Computed values

formula; symmetry; system; observed; method; average volume per atom [Å³ per atom]
strontium hafnium titanium oxide Sr2HfTiO6; Fm-3m, #225; (001)-plane biaxial strain: +1%; -; PET-OMAD-S (machine-learned potential); 12.9
EuSmB4C8; P4/mmm, #123; -; -; PBE+U; 10.2
Pb4Zr2Sb2O13; Imm2, #44; -1.2% uniaxial strain parallel to [100]; -; PET-OMat-S (machine-learned potential); 14.9
Ag; I4/mmm, #139; -; Ag (Fm-3m): volume = 17.06 Å³/atom (diffraction); EAM (force field); 17.6
cerium titanium oxide Ce2TiO6; P-3m1, #164; -; -; SevenNet-l3i5 (machine-learned potential); 12.2
AlRe3; Fm-3m; -; -; GGA-PBEsol; 14.3
SnZrO3; R3m; +0.5% biaxial strain in the (0001) plane; -; GGA-PBEsol; 14.5
scandium indium gallium nitride ScInGaN3; Cm, #8; (100)-plane biaxial strain: -1.6%; -; GGA-PBEsol; 13.3
cesium rubidium manganese fluoride CsRb2MnF5; P4/mbm, #127; -; -; PBE+U; 22.0
scandium gallium aluminum nitride ScGaAl2N4; Cm, #8; (010)-plane biaxial strain: +2.4%; -; GGA-PBEsol; 12.1
zinc-blende GaAs; -; (110)-plane biaxial strain: -1.5%; unstrained GaAs (F-43m): volume = 22.59 Å³/atom (diffraction); GGA-PBE; 23.2
tantalum niobium carbide Ta7NbC8; C2/m, #12; (001)-plane biaxial strain: +1%; -; GGA-PBE; 11.4
magnesium lanthanum bismuth oxide MgLa2BiO6; R-3, #148; -; -; GGA-PBEsol; 14.0
intermetallic Co3Ag2Cu; P3m1, #156; (0001)-plane biaxial strain: +0.8%; -; EAM (force field); 13.6
FeCr2O4; Fd-3m; -; volume = 10.50 Å³/atom (diffraction); MACE-MPA-0 (machine-learned potential); 11.1
yttrium indium nitride YInN2; P2_1/m, #11; (010)-plane biaxial strain: +1.5%; -; r²SCAN; 14.0
FeSi2; P4/mmm; -; volume = 12.88 Å³/atom (diffraction); MACE-MPA-0 (machine-learned potential); 12.6
Ta; Im-3m, #229; -; volume = 18.01 Å³/atom (diffraction); PET-MAD-S 1.6 (machine-learned potential); 18.1
GeSn3O8; P3, #143; -; -; GGA-PBEsol; 22.1
FeTaO2Se2; P2/m, #10; +0.75% uniaxial strain parallel to [001]; -; PET-OMat-S (machine-learned potential); 16.8
B6N5As; R32, #155; -; -; GFN1-xTB (tight binding); 10.2
titanium niobium silicide TiNbSi2; Cmmm, #65; (001)-plane biaxial strain: -2.4%; -; GGA-PBE; 15.0
intermetallic PtPd2; I4/mmm, #139; -; -; MACE-MPA-0 (machine-learned potential); 15.5
ReAg; Cmmm; -; -; r²SCAN; 15.9